Calculated properties

Task: estimate the DFT-HSE06 result for the (010) surface of HgTl2SnI4 [C2/m] (9.3 Å film).
Answer: theoretical smallest direct gap 2.889 eV

Q: What does DFT-HSE06 give for NbFe2In [Fm-3m, No. 225] (remark: doubtful: a missing or small moment may come from starting with too little spin, or none)?
A: The theoretical smallest direct gap is 1.704 eV.

Q: What does DFT-PBEsol give for a (11-20) slab of KCdBiCl6 [P312, No. 149] (d_slab = 13.8 Å)?
A: The theoretical smallest direct gap is 3.548 eV.

Q: What does HISS give for CdSn5Se6 [C2/m, No. 12]?
A: The theoretical smallest direct gap is 0.499 eV.

Q: What does DFT-r2SCAN give for the (100) surface of CdZn4S5 [Imm2] (5.8 Å film)?
A: The theoretical smallest direct gap is 2.714 eV.
In the lab, CdZn4S5 (alloy, F-43m) shows a band gap of 3.25 eV (film, 190 nm, optical absorption).

Task: estimate the DFT-r2SCAN result for the (001) surface of BaCdS2 [Pnma] (6.9 Å film).
Answer: theoretical smallest direct gap 2.631 eV

Q: What does DFT-r2SCAN give for a (100) slab of SrTiN2 [P4/nmm, No. 129] (d_slab = 17.3 Å)?
A: The theoretical smallest direct gap is 1.425 eV.
Experiment gives bulk SrTiN2 (P4/nmm) a band gap of 1.63 eV (polycrystal, optical absorption edge).

Q: What does MS1 give for CsRbBr2F2 [I4mm, No. 107]?
A: The theoretical smallest direct gap is 3.207 eV.